Computed values

At the PBEsol+D3(BJ) level, a sheet of SnS₂ shows an ionization energy of 6.75 eV.
According to WC, the (10-10) surface of hcp Al (space group P63/mmc) (7.4 Å film) has a calculated band gap of 0.00 eV. As measured, bulk Al (phase not stated) has a band gap of 0 eV (a metal, no gap).
According to PW91, a CoNiGeSi(0 1 0) slab (space group Pmn2₁, #31) (film 5.3 angstroms in thickness) has a work function of 4.74 eV.
According to PBE, a PtPdSi₂(1 0 0) slab (space group Pmn2₁, #31) (film 5.3 angstroms in thickness) has a work function of 4.74 eV.
At the LDA level, a gold substitutional on ruthenium in Ru₂NiAl₃ (space group Cmmm, #65) (doped with 25% gold and biaxially strained by +0.75% in the (001) plane) shows a density of states within about 0.4 eV of the Fermi level of 0.355 states/eV per atom.
At the PBEsol level, a Cu₃Sn(0001) slab (space group P6₃/mmc, #194) (film 4.3 angstroms in thickness) shows a calculated band gap of 0.00 eV. When bulk Cu3Sn (Cmcm) is measured, the band gap is 0 eV (metallic, no gap).
At the SevenNet-l3i5 (machine-learned potential) level, a neutral missing nickel atom (4-fold site) in hexagonal Ni₂P (27-atom cell, Ni-rich growth conditions) shows a formation energy of 0.68 eV.
According to PBEsol, a CeAuSb₂(1 0 0) slab (space group P4/nmm, #129) (film 4.4 angstroms in thickness) has a work function of 4.09 eV.
At the PBEsol level, an aluminum substitutional on zinc (site 2 of 2) in MgZnO₂ (space group P3m1, #156) (1 out of 8) shows a calculated widest gap near the Fermi level of 1.449 eV and a calculated gap between filled and empty levels of 0.000 eV. In the lab, Mg0.5Zn0.5O (alloy) shows a band gap of 4.5 eV (film).
At the PET-OMAD-S (machine-learned potential) level, a HfNiSi₄(11-20) slab (space group R-3m, #166) (film 3.7 angstroms in thickness) shows a surface energy of 1.63 J/m2.
According to PET-OMat-S+D3(BJ) (machine-learned potential), HfZrO₄ (space group C2/m, #12) has a volume of 13.8 Å³/atom.
At the PBEsol level, a RhNiAs(1 0 0) slab (space group P4/nmm, #129) (film 8.9 angstroms in thickness) shows a surface energy of 1.78 J/m2.
According to EAM (force field), a Ta₂MoCo(1 1 0) slab (space group Fm-3m, #225) (film 8.8 angstroms in thickness) has a surface energy of 2.04 J/m2.
According to optB88-vdW, a sheet of WSSe (space group Cm, #8) (2 ML) (remark: doubtful) has an ionization energy of 4.84 eV.
According to LDA, a sheet of CdSn3O4 (space group Amm2) (1 layer) (remark: doubtful) has an ionization energy of 5.47 eV.
At the PBEsol level, a sheet of Si₄H (Br substitution at the outermost H sites) shows an ionization energy of 5.27 eV.